Task: estimate the r2SCAN meta-GGA result for Ti3InO in Cmcm, #63 (under 9 GPa).
Answer: atomic volume 14.1 Å^3/atom

Q: What does r2SCAN+rVV10 give for carbon ditelluride (CTe2) in P42/mnm, #136?
A: The atomic volume is 35.7 Å^3/atom.

Q: What does PET-OMat-S (machine-learned potential) give for Ru3CoCu6Al2 in Cm, #8?
A: The atomic volume is 12.7 Å^3/atom.

Task: estimate the HSE06 hybrid DFT result for LiCu3ZrTe4 in P-43m, #215.
Answer: atomic volume 26.5 Å^3/atom

Q: What does r2SCAN meta-GGA give for Cu2Sc4AsPSe4 in C222?
A: The atomic volume is 25.2 Å^3/atom.

Task: estimate the PET-OMat-S (machine-learned potential) result for RhPdNi2Ge2 in P4mm, #99.
Answer: atomic volume 13.5 Å^3/atom

Task: estimate the MACE-MPA-0 (machine-learned potential) result for iron disilicide (FeSi2) in P6/mmm, #191.
Answer: atomic volume 13.1 Å^3/atom
In experiments on FeSi2 (P4/mmm), the volume is 12.47 Å³/atom (diffraction).

Task: estimate the HSE06 hybrid DFT result for Sr4SeTe3 in Cmmm, #65 (uniaxial [100] strain of +1.2%).
Answer: atomic volume 36.0 Å^3/atom

Task: estimate the r2SCAN meta-GGA result for Zr4Ti2BSb2 in Amm2, #38.
Answer: atomic volume 19.3 Å^3/atom

Task: estimate the SevenNet-0 (machine-learned potential) result for Ga6PAs5 in C2 (+3% uniaxial strain along [100]).
Answer: atomic volume 23.5 Å^3/atom

Task: estimate the r2SCAN meta-GGA result for BeCd3SeTe3 in Cm.
Answer: atomic volume 30.2 Å^3/atom

Q: What does r2SCAN meta-GGA give for Ru3CuAl6 in P3m1, #156?
A: The atomic volume is 15.3 Å^3/atom.

Q: What does PET-OMat-S (machine-learned potential) give for Al6N2P3As in Cm?
A: The atomic volume is 17.1 Å^3/atom.

Q: What does DFT (PBEsol) give for CdInAlSe4 in I-4, #82?
A: The atomic volume is 27.0 Å^3/atom.

Q: What does r2SCAN meta-GGA give for CaMg2CdTe3Se in P1?
A: The atomic volume is 27.9 Å^3/atom.

Q: What does r2SCAN meta-GGA give for Ca3Ag2Zn2P4 in P-3m1, #164?
A: The atomic volume is 20.3 Å^3/atom.

Q: What does PET-MAD-S 1.6 (machine-learned potential) give for ScGaN2 in P3m1 (at 1.5 GPa)?
A: The atomic volume is 12.8 Å^3/atom.

Q: What does Stillinger-Weber (force field) give for Cd5HgS5Te in P3m1, #156 (under 4 GPa)?
A: The atomic volume is 24.7 Å^3/atom.

Task: estimate the SevenNet-l3i5 (machine-learned potential) result for Au2CdZn in P4/mmm, #123 (remark: doubtful: it relaxed to a cell whose proportions differ from the given one's by over 8%).
Answer: atomic volume 17.8 Å^3/atom

Task: estimate the DFT (PBEsol) result for Zr3N in P6322, #182.
Answer: atomic volume 17.8 Å^3/atom

Task: estimate the PET-OMAD-S (machine-learned potential) result for GeSc2S4 in F222, #22.
Answer: atomic volume 19.9 Å^3/atom

Task: estimate the PET-MAD-S 1.6 (machine-learned potential) result for Sn4Si7C in P3m1.
Answer: atomic volume 23.2 Å^3/atom

Task: estimate the PET-MAD-S 1.6 (machine-learned potential) result for Cd2Hg4Se3S3 in P1, #1 (-1% equibiaxial strain in (010)).
Answer: atomic volume 27.4 Å^3/atom

Q: What does DFT (PBEsol) give for Nb4Cu in Fmmm, #69?
A: The atomic volume is 16.4 Å^3/atom.